Computed values

compound	space group	observed	functional	remark	result
palladium tin selenide Pd2SnSe3	#164	-	PET-OMat-S (machine-learned potential)	-	elastic constant C44 31.68 GPa; Poisson's ratio (Hill average) 0.347; longitudinal speed of sound in a polycrystal 3.281 km/s; transverse speed of sound in a polycrystal 1.590 km/s; elastic Debye temperature 190.0 K
Ba8AgAs5	I-4	-	SevenNet-l3i5 (machine-learned potential)	-	elastic constant C44 10.25 GPa; Poisson's ratio (Hill average) 0.260
YScVAsO8	#119	-	r²SCAN	-	elastic constant C44 57.14 GPa; energy of mixing from Y2VAsO8 and Sc2VAsO8 in the I-4m2 structure 28.25 meV/atom; Poisson's ratio (Hill average) 0.320; longitudinal speed of sound in a polycrystal 7.300 km/s; transverse speed of sound in a polycrystal 3.754 km/s; elastic Debye temperature 539.0 K
potassium cadmium phosphide K4CdP2	#166	-	PBEsol	-	elastic constant C44 5.81 GPa; Poisson's ratio (Hill average) 0.288; longitudinal speed of sound in a polycrystal 3.624 km/s; transverse speed of sound in a polycrystal 1.976 km/s; elastic Debye temperature 200.4 K
rubidium gold selenide RbAu3Se2	#164	-	PET-OMat-S+D3(BJ) (machine-learned potential)	doubtful: it relaxed to a cell whose proportions differ from the given one's by over 8%	elastic constant C44 14.09 GPa; Poisson's ratio (Hill average) 0.304; longitudinal speed of sound in a polycrystal 1.862 km/s; transverse speed of sound in a polycrystal 0.988 km/s; elastic Debye temperature 108.8 K
calcium copper aluminum germanide Ca2Cu3AlGe4	#115	-	MACE-MPA-0 (machine-learned potential)	-	elastic constant C44 36.18 GPa; Poisson's ratio (Hill average) 0.296
intermetallic AgCu2Al4	#107	-	EAM (force field)	-	elastic constant C44 49.26 GPa; Poisson's ratio (Hill average) 0.347; longitudinal speed of sound in a polycrystal 5.428 km/s; transverse speed of sound in a polycrystal 2.626 km/s; elastic Debye temperature 352.8 K
Pt2NiIn4	R-3m	-	PET-OMat-S (machine-learned potential)	-	elastic constant C44 33.68 GPa; Poisson's ratio (Hill average) 0.388; longitudinal speed of sound in a polycrystal 3.384 km/s; transverse speed of sound in a polycrystal 1.449 km/s; elastic Debye temperature 176.7 K
intermetallic LaScGa2	#225	-	PBEsol	-	elastic constant C44 63.51 GPa; Poisson's ratio (Hill average) 0.260; longitudinal speed of sound in a polycrystal 4.482 km/s; transverse speed of sound in a polycrystal 2.552 km/s; elastic Debye temperature 301.6 K
yttrium manganese aluminum silicide Y3MnAl3Si2	#189	-	MACE-MPA-0 (machine-learned potential)	not the ground state	elastic constant C44 80.76 GPa; Poisson's ratio (Hill average) 0.203; longitudinal speed of sound in a polycrystal 6.123 km/s; transverse speed of sound in a polycrystal 3.736 km/s; elastic Debye temperature 458.5 K
B8 aluminum arsenide	-	AlAs (F-43m): longitudinal speed of sound 5.7 km/s (approximate, derived from GaAs/AlAs superlattice line frequencies with elastic model, along growth axis, Raman folded acoustic phonons); AlAs (cubic, F-43m): Debye temperature 417 K (300 K); AlAs (zincblende, F-43m): Poisson's ratio 0.3	r²SCAN	-	elastic constant C44 29.76 GPa; Poisson's ratio (Hill average) 0.306; longitudinal speed of sound in a polycrystal 5.650 km/s; transverse speed of sound in a polycrystal 2.987 km/s; elastic Debye temperature 378.9 K
ZrCu2Ga	P63/mmc	-	PET-OMat-S (machine-learned potential)	-	elastic constant C44 59.18 GPa; Poisson's ratio (Hill average) 0.310; longitudinal speed of sound in a polycrystal 4.988 km/s; transverse speed of sound in a polycrystal 2.618 km/s; elastic Debye temperature 350.0 K
Ti4C3Bi	#166	-	MACE-MPA-0 (machine-learned potential)	doubtful: the cell is unstable against strain in DFT	elastic constant C44 87.29 GPa; Poisson's ratio (Hill average) 0.272; longitudinal speed of sound in a polycrystal 7.119 km/s; transverse speed of sound in a polycrystal 3.983 km/s; elastic Debye temperature 560.0 K
intermetallic FeCo2Ni	#160	-	PET-OMat-S (machine-learned potential)	-	elastic constant C44 59.93 GPa; Poisson's ratio (Hill average) 0.311
CaMgS2O8	#164	-	r²SCAN	-	elastic constant C44 44.44 GPa; Poisson's ratio (Hill average) 0.281; longitudinal speed of sound in a polycrystal 7.002 km/s; transverse speed of sound in a polycrystal 3.865 km/s; elastic Debye temperature 556.0 K
silver ruthenium bromide Ag2RuBr6	#148	-	rVV10	-	elastic constant C44 9.28 GPa; largest spin moment on one atom 1.091 μB; Poisson's ratio (Hill average) 0.329
intermetallic MnPd8	#139	-	SevenNet-0 (machine-learned potential)	-	elastic constant C44 64.84 GPa; Poisson's ratio (Hill average) 0.373; longitudinal speed of sound in a polycrystal 4.170 km/s; transverse speed of sound in a polycrystal 1.875 km/s; elastic Debye temperature 253.8 K
Sr2ZnO2I2	#139	-	MACE-MPA-0+D3(BJ) (machine-learned potential)	-	elastic constant C44 23.10 GPa; Poisson's ratio (Hill average) 0.196
intermetallic Hf2Pt2GaBi	#122	-	PET-OMAD-S (machine-learned potential)	-	elastic constant C44 65.81 GPa; highest zone-centre vibration of the computed cell 195.1 cm⁻¹; Poisson's ratio (Hill average) 0.315; longitudinal speed of sound in a polycrystal 3.984 km/s; transverse speed of sound in a polycrystal 2.071 km/s; elastic Debye temperature 251.4 K
wurtzite cadmium selenide	-	C44 13.15 GPa (single crystal, 298 K), Poisson's ratio 0.37, longitudinal speed of sound 3.63 km/s, transverse speed of sound 1.54 km/s (single crystal, 300 K, piezoelectrically active shear mode), Debye temperature 182 K	PBEsol	-	elastic constant C44 12.78 GPa; Poisson's ratio (Hill average) 0.370; longitudinal speed of sound in a polycrystal 3.580 km/s; transverse speed of sound in a polycrystal 1.627 km/s; elastic Debye temperature 179.3 K
Ca2MgRh3	P63/mmc	-	MACE-MPA-0 (machine-learned potential)	-	elastic constant C44 21.75 GPa; Poisson's ratio (Hill average) 0.338; longitudinal speed of sound in a polycrystal 4.558 km/s; transverse speed of sound in a polycrystal 2.255 km/s; elastic Debye temperature 282.1 K
hafnium zirconium vanadium nitride Hf2ZrVN4	#160	-	PET-MAD-S 1.6 (machine-learned potential)	-	elastic constant C44 174.1 GPa; Poisson's ratio (Hill average) 0.264; longitudinal speed of sound in a polycrystal 6.243 km/s; transverse speed of sound in a polycrystal 3.537 km/s; elastic Debye temperature 526.0 K
intermetallic Ti3Co5Al2	#123	-	SevenNet-0 (machine-learned potential)	-	elastic constant C44 74.11 GPa; Poisson's ratio (Hill average) 0.346; longitudinal speed of sound in a polycrystal 6.019 km/s; transverse speed of sound in a polycrystal 2.923 km/s; elastic Debye temperature 419.6 K
Al2TeSe4	#87	-	PET-OMAD-S (machine-learned potential)	-	elastic constant C44 22.23 GPa; Poisson's ratio (Hill average) 0.145; longitudinal speed of sound in a polycrystal 3.363 km/s; transverse speed of sound in a polycrystal 2.167 km/s; elastic Debye temperature 242.1 K